First-principles data

| compound | symmetry | system | functional | result | experimental value |
|---|---|---|---|---|---|
| Al<sub>3</sub>GaS<sub>6</sub> | No. 8 | (010)-oriented surface, 7.2-Å-thick slab | vdW-DF | electron affinity 4.29 eV | - |
| Au2Ag | P-3m1 | neutral O interstitial, 27-atom cell, Ag-rich | DFT (PBEsol) | formation energy 1.52 eV | - |
| InTe | No. 194 | - | HSE06@PBE | computed smallest direct gap 0.844 eV | InTe (P63/mmc): band gap = 1.8 eV (film, 2 layers, scanning tunnelling spectroscopy) |
| MgZnO2 | R-3m | - | DFT (LDA) | computed smallest direct gap 1.903 eV | MgZnO2 (alloy, P63mc): band gap = 4.5 eV (film) |
| HfTe<sub>2</sub> | No. 164 | - | optB88-vdW | formation energy -0.91 eV per atom | - |
| AlInAs<sub>2</sub> | No. 160 | In-site Ge (GeIn), -1.2% biaxial strain in the (0001) plane (cubic {111}), 1 in 7 substituted | DFT (PBE) | lattice constant a 4.156 Å; lattice constant c 20.81 Å; mean distance from the doped site to its 4 nearest neighbours 2.537 Å; change in volume per atom 0.210 % | - |
| HfTiO4 | C2/m | - | DFT (PBEsol) | shortest distance between two atoms 1.883 Å | - |
| In2GaAlP3Sb | Pmm2, no. 25 | - | hybrid DFT (HSE06) | computed band gap 0.99 eV | - |